## monoclinic In<sub>4</sub>P<sub>3</sub>As [Pm, no. 6]
PBEsol results
enthalpy of formation: -0.2 eV atom⁻¹

## orthorhombic SnPb [F222, no. 22], (100) plane strained biaxially by +1%
PBEsol results
unit-cell parameter a: 3.189 Å
cell length b: 8.535 Å
lattice parameter c: 43.42 Å
density: 9.158 g/cc
average nearest-neighbor distance: 3.115 Å
shortest bond length from Pb to its first coordination sphere: 3.128 Å

## orthorhombic Sn<sub>4</sub>CuAg<sub>11</sub> [Amm2, no. 38], under biaxial strain of +2.4% in the (001) plane, other dimensions fixed
PET-OMat-S (machine-learned potential) results
E<sub>strained</sub> − E<sub>unstrained</sub>: 10.34 meV/atom
mean in-plane stress (negative in compression): 3.333 GPa

## TiSnS3Se [P3m1]
HSE06 results
remark: doubtful: the step to a band edge, which was taken from another method's bands, may not hold here
computed E<sub>g</sub>: 0.5 eV

## tetragonal Pb<sub>2</sub>SrCaO<sub>6</sub> [P4/mmm, no. 123]
MACE-MPA-0 (machine-learned potential) results
cell volume per atom: 15 Å³ per atom

## WCo2Al [P4/mmm]
PBE results
cell volume per atom: 12 Å³ per atom

## orthorhombic Co<sub>2</sub>Mn<sub>2</sub>N [Cmmm, no. 65], shear strain of +3% between the [010] and [100] directions
PBEsol results
average nearest-neighbor distance: 1.879 Å
shortest bond length from N to its first coordination sphere: 1.856 Å
distance from nitrogen to the furthest atom in its first coordination sphere: 1.915 Å

## tetragonal TiSiO<sub>4</sub> (titanium orthosilicate) [I4<sub>1</sub>md, no. 109], (100) plane strained biaxially by +1.5%
PBE results
reciprocal of the direction-averaged inverse hole effective mass: 1.643 m_e
E<sub>strained</sub> − E<sub>unstrained</sub>: 7.344 meV/atom
mean in-plane stress (negative in compression): 8.265 GPa

## wolframite nickel tungsten oxide, collinear AFM, moments changing sign from one (100) plane to the next
BLYP results
highest spin magnetic moment among all atomic sites: 1.485 Bohr magnetons
experimental value: NiWO4 (P2/c): ordered moment = 2.25 μB (single crystal, for Ni, single-crystal neutron diffraction)

## titanium(IV) oxide-II [Pbcn, no. 60]
PBE results
unit-cell parameter a: 4.583 Å
cell length b: 5.575 Å
lattice parameter c: 4.931 Å
density: 4.211 g/cc
average nearest-neighbor distance: 1.880 Å
shortest bond length from O to its first coordination sphere: 1.880 Å
experimental value: a = 4.531, b = 5.501, c = 4.906 Å (powder, on the paper's own axes), density = 4.329 g/cm³ (TiO2 II (α-PbO2 type))

## hexagonal Zr<sub>5</sub>HfO<sub>6</sub> [P-6, no. 174]
PBEsol results
enthalpy of formation: -2.8 eV atom⁻¹

## trigonal Sn<sub>2</sub>GePb<sub>5</sub> [P3m1, no. 156], uniaxial [0001] strain of +1.5%
PBEsol results
cell volume per atom: 37 Å³ per atom

## trigonal AlInY<sub>2</sub>N<sub>4</sub> [P3m1, no. 156]
PBEsol results
G<sub>VRH</sub>: 38.42 GPa
Young's modulus (Voigt–Reuss–Hill average): 104.9 GPa
C<sub>11</sub>: 188.7 GPa
C<sub>12</sub>: 106.0 GPa
C<sub>13</sub>: 105.8 GPa

## rhombohedral NbTaLi<sub>2</sub>O<sub>6</sub> [R-3, no. 148]
r²SCAN results
electron effective mass: 0.63 m_e

## vanadium(IV) oxide(R)
SevenNet-0 (machine-learned potential) results
remark: without LO-TO splitting
highest optical phonon frequency at Γ: 583 cm⁻¹
experimental value: VO2 (low-temperature phase, P21/c): highest zone-centre phonon = 710 cm⁻¹ (infrared-active, E perpendicular to a_m, infrared spectroscopy)

## trigonal AgCo [P3m1, no. 156], (0001) plane strained biaxially by -1.5%
SevenNet-l3i5 (machine-learned potential) results
E<sub>strained</sub> − E<sub>unstrained</sub>: 5.694 meV/atom
mean in-plane stress (negative in compression): -4.393 GPa

## trigonal Sn<sub>2</sub>GeTe<sub>3</sub> [P-3m1, no. 164], uniaxial [1-100] strain of +2.4%
PET-OMAD-S (machine-learned potential) results
E<sub>strained</sub> − E<sub>unstrained</sub>: 2.139 meV/atom
uniaxial stress σ (positive in tension): 0.969 GPa

## L12 PdCu3 [Pm-3m]
CHGNet 0.3.0 (machine-learned potential) results
cell volume per atom: 13 Å³ per atom
experimental value: volume = 12.56 Å³/atom (diffraction)

## orthorhombic Ti<sub>3</sub>ZrSi<sub>2</sub>Ge<sub>2</sub> [Pmm2, no. 25]
PBE results
density of states N(E) averaged over approximately E<sub>F</sub> ± 0.2 eV: 0.497 states/eV per atom

## monoclinic GaNbO<sub>4</sub> (gallium orthoniobate) [P2<sub>1</sub>/c, no. 14]
r²SCAN results
reciprocal of the direction-averaged inverse hole effective mass: 1.574 m_e

## trigonal PbSi<sub>3</sub>C<sub>4</sub> [P3m1, no. 156]
PBE results
remark: doubtful: the gap is so narrow that the bands may be inverted
reciprocal of the direction-averaged inverse hole effective mass: 0.569 m_e

## tetragonal Cu<sub>3</sub>Pd<sub>2</sub> [P4/mmm, no. 123], shear strain of +2.25% between the [110] and [001] directions
PET-MAD-S 1.6 (machine-learned potential) results
E<sub>strained</sub> − E<sub>unstrained</sub>: 1.921 meV/atom
shear stress: 2.169 GPa

## tetragonal SnPbBa<sub>2</sub>O<sub>6</sub> [P4/mmm, no. 123]
MACE-MPA-0 (machine-learned potential) results
G<sub>VRH</sub>: 66.90 GPa
Young's modulus (Voigt–Reuss–Hill average): 168.6 GPa
C<sub>11</sub>: 204.9 GPa
C<sub>12</sub>: 80.84 GPa
C<sub>13</sub>: 66.27 GPa
C<sub>33</sub>: 217.0 GPa

## alpha-Ti [P63/mmc]
GFN1-xTB (tight binding) results
remark: without LO-TO splitting
highest optical phonon frequency at Γ: 305 cm⁻¹

## CuAu-ordered Ga<sub>2</sub>SbAs, (100) plane strained biaxially by +2.25%
revTPSS results
E<sub>strained</sub> − E<sub>unstrained</sub>: 9.241 meV/atom
mean in-plane stress (negative in compression): 2.593 GPa

## trigonal Nb<sub>2</sub>TaZrN<sub>4</sub> [P3m1, no. 156]
r²SCAN results
enthalpy of formation: -1.5 eV atom⁻¹

## monoclinic SnVAs<sub>2</sub>Cl<sub>2</sub> [P2/m, no. 10], under 0.5 GPa
rVV10 results
distance from arsenic to the furthest atom in its first coordination sphere: 2.535 Å
volumetric strain: -1.064 %

## rock-salt PbTe [Fm-3m], -1% uniaxial strain along [001]
revPBE results
cell volume per atom: 36 Å³ per atom
experimental value: unstrained PbTe (Fm-3m): volume = 33.60 Å³/atom (diffraction)

## Zn2Si2C3 [R3m]
PBE results
density of states N(E) averaged over approximately E<sub>F</sub> ± 0.2 eV: 0.176 states/eV per atom

## trigonal AlIn<sub>2</sub>P<sub>3</sub> [P3m1, no. 156]
PBE results
computed lowest direct bandgap: 1.041 eV

## tetragonal Ga<sub>2</sub>InAs<sub>3</sub> [I-4m2, no. 119]
GFN1-xTB (tight binding) results
cell volume per atom: 25 Å³ per atom

## TiSiC2 [P3m1]
rSCAN results
computed lowest direct bandgap: 1.350 eV